DFT results

r2SCAN+rVV10 gives La3Te4 (R-3m) a bulk modulus K of 28 GPa. Experimentally, La3Te4 (I-43d) has a bulk modulus of 50 GPa (experimental value quoted in Table 1). DFT (PBEsol) gives NiFe2W (P4/mmm) (biaxially strained by -0.8% in the (001) plane) a net magnetic moment μ of 0.4 Bohr magnetons per atom. r2SCAN meta-GGA gives CdHg3S2Se2 (Cmm2) a G_VRH of 13.69 GPa, a VRH Young's modulus of 37.90 GPa, a Poisson's ratio (Voigt–Reuss–Hill average) of 0.384, a longitudinal wave speed cL in a polycrystal of 3.216 km s⁻¹, a transverse sound velocity vt of the polycrystalline aggregate of 1.397 km s⁻¹ and a Debye temperature derived from elastic moduli of 155.3 K. MACE-MPA-0 (machine-learned potential) predicts that AcLaBa2O4Br2 (Amm2) has a formation enthalpy of -3.0 eV per atom.